First-principles data

compound; space group; system; method; volume [Å³/atom]; lab value
Hf2O8SiSn; Cmmm, no. 65; -; GGA-PBE; 11; -
ordered GeS0.5Se0.5; R-3m, no. 166; -; GGA-PBE; 21; -
AgK5Se3; P-62m, no. 189; -0.75% biaxial strain in the (0001) plane; PBE+D3(BJ); 35; -
CN3Nb4; Pm, no. 6; -1.5% biaxial strain in the (100) plane; GGA-PBE; 12; -
Al4Sr; I4/mmm, no. 139; +1.5% uniaxial strain along [001]; revPBE+D3(BJ); 21; -
N2NbZr; P-6m2, no. 187; -; GGA-PBE; 11; -
Al2AsPO8; I-4; +2.4% biaxial strain in the (001) plane; PET-MAD-S 1.6 (machine-learned potential); 16; -
Hf2N4NbZr; Cmmm, no. 65; -; GGA-PBE; 11; -
Hf2ZrTiO8; P-42m; -; GGA-PBE; 11; -
NaY2ScS4; C2/m; -3% uniaxial strain along [010]; GGA-PBE; 20; -
ordered Ge0.125Si0.875; P-43m, no. 215; +2% uniaxial strain along [111]; MACE-MPA-0 (machine-learned potential); 21; -
Ag2S6TeV3; P-62m, no. 189; -; vdW-DF-cx; 17; volume 17.74 Å³/atom (293 K, diffraction)